First-principles data

Formula & Symmetry & System & Theory & Remark & Result & experiment \\
\hline
ordered Sr0.5Ca0.5BiO3 & R3 & (10-10) in-plane biaxial strain of -2.25% & PBEsol+D3(BJ) & - & strain energy Es 6.694 meV atom⁻¹; ⟨σ∥⟩ (tension positive) -3.276 GPa & - \\
bismuth tantalate (BiTaO4) & C2 & - & rev-vdW-DF2 & - & computed Eg^dir 2.761 eV & BiTaO4 (P-1): band gap = 3.06 eV (powder, UV-vis diffuse reflectance) \\
LaPdGeC & P4/nmm & - & HSE06 & - & computed Eg 0.0 eV & - \\
YInV2O8 & I-4 & - & HSE06 & - & computed Eg^dir 3.644 eV & - \\
LiRuF6 & R-3 & - & AM05 & - & largest atomic spin magnetic moment 1.952 μB & - \\
Sr2AlGa3S4Se4 & Pm & - & PET-OMat-S (machine-learned potential) & - & polycrystalline shear wave velocity 2.212 km s⁻¹; ΘD (elastic) 246.2 K & - \\
Sr2AgAs & Fm-3m & - & PBEsol & - & computed Eg 0.0 eV & - \\
magnesium zirconate (MgZrO3) & R-3c & - & LAK & doubtful: it includes the strain energy of another functional's geometry & formation enthalpy -3.4 eV/atom & - \\